According to r²SCAN, Ta₂Co (I4/mcm) ((110) plane strained biaxially by +1%) (remark: doubtful: the average over energy may be far from the value at the Fermi level itself, and can even change the other way) has an electronic density of states near the Fermi level (within about 0.2 eV) of 0.853 states/eV per atom.

At the GAM level, PdNi₅Te₆Se₂ (R3m) shows a theoretical bandgap of 0.0 eV.

At the r2SCAN+D3(BJ) level, AgSnSb (F-43m) shows a formation energy from the elements of 0.1 eV/atom.

In experiments on C7H7NO3S (P-1) at ambient pressure, the volume is 10.10 Å³/atom (120 K, diffraction). At the PET-MAD-S 1.6+D3(BJ) (machine-learned potential) level, C7H7NO3S (P-1) (at 6 GPa) shows a volume of 8 Å³ per atom.

According to r2SCAN+D3(BJ), Zr2TiS2Se4 (P3m1) has a volume of 23 Å³ per atom.

At the rigid-ion Morse (force field) level, BaCa2ZnSi2O8 (P-3m1) shows a bulk modulus B0 of 105 GPa.

At the PET-OMat-S (machine-learned potential) level, Al₂Ga₂N₃As (P3m1) shows a formation energy from the elements of -0.5 eV/atom.

At the r²SCAN level, V₅Au₇ (C2/m) shows an electronic density of states near the Fermi level (within about 0.4 eV) of 0.774 states/eV per atom, a DOS spin polarization near EF of 43.38 % and a highest spin moment of any atom of 2.149 Bohr magnetons.

At the PET-OMat-S (machine-learned potential) level, CsKUBr6 (F-43m) shows a formation energy from the elements of -1.7 eV/atom.

According to r²SCAN, MgCu₅S₅Se (P3m1) ((0001) plane strained biaxially by +0.75%) has an ε⊥ (normal to the (0001) plane) of -0.740 %.

At the MGGAC level, BaCuSnF6 (C2) shows a theoretical bandgap of 1.6 eV.

According to optB88-vdW, ordered Cd₂Sn₀.₅Si₀.₅O₄ (P2/m) (3 GPa) has an electron effective mass m* of 0.15 m0.

At the SevenNet-l3i5 (machine-learned potential) level, Pt₂NiAl₃ (I4̄2d) shows a largest normal-mode wavenumber at the simulation cell's Brillouin-zone center of 306.8 cm^-1 and a ΔE vs. P4̄m2 order of -20.18 meV/atom.

At the PBEsol level, Cs₂UO₂Cl₄ (C2/m) ((010) plane strained biaxially by +3%) shows a strain-induced change in total energy of 3.763 meV/atom and an average in-plane normal stress (+ tensile, − compressive) of 0.667 GPa.

At the LDA level, PdCoNiAuIn₆ (Pm) ((001) plane strained biaxially by +1.5%) shows an electronic density of states near the Fermi level (within about 0.2 eV) of 0.367 states/eV per atom.

According to r²SCAN, Sr₄Zr₄O₁₁ (Amm2) has a lattice parameter along the a axis of 8.354 Å, a unit cell dimension b of 8.164 Å, a lattice parameter c of 8.201 Å, a density ρ of 5.292 g cm⁻³ and an average nearest-neighbor distance of 2.191 Å.

Measurements on unstrained CsPbCl3 (cubic perovskite, Pm-3m) find a density of 4.168 g/cm³ (323 K, X-ray). According to PBEsol, cubic CsPbCl₃ ((001) plane strained biaxially by -2%) has a density ρ of 4.361 g cm⁻³, an average nearest-neighbor distance of 2.988 Å, a min. Cs–1NN distance of 3.884 Å, a maximum first-shell Cs–neighbour separation r_max of 3.935 Å and an ε⊥ (normal to the (001) plane) of 0.568 %.

According to r2SCAN+D4, CdAl₂C (P6₃/mmc) has a formation energy from the elements of 0.0 eV/atom.

At the PBEsol level, In2AlAs3 (Cmcm) shows an electronic density of states near the Fermi level (within about 0.4 eV) of 0.456 states/eV per atom.

According to HSE06, SrLaFeSnO6 (Pc) (remark: not the ground state) has a Hill-averaged shear modulus GH of 81.77 GPa, a Young's modulus (Voigt–Reuss–Hill average) of 211.3 GPa, a highest spin moment of any atom of 4.179 Bohr magnetons, a Voigt-Reuss-Hill Poisson ratio ν_VRH of 0.292, a polycrystalline P-wave velocity of 6.550 km s⁻¹ and a shear sound speed (polycrystalline) of 3.549 km s⁻¹.

At the SevenNet-0 (machine-learned potential) level, NbVN₂ (Pmm2) (uniaxially strained by +1% along [010]) shows a strain-induced change in total energy of 1.068 meV/atom and a uniaxial normal stress (compression negative) of 3.428 GPa.

At the PBEsol level, ordered Mg₀.₂₅Cd₀.₅Zn₀.₂₅Te (R3m) shows a volume of 32 Å³ per atom.

At the evGW0@r2SCAN level, ordered Ga₀.₄In₀.₆N (C2/m) shows a theoretical Eg (direct) of 1.828 eV.

At the r2SCAN+D3(BJ) level, NbW₃S₃Se₅ (P3m1) (1 GPa) shows a theoretical bandgap of 0.0 eV.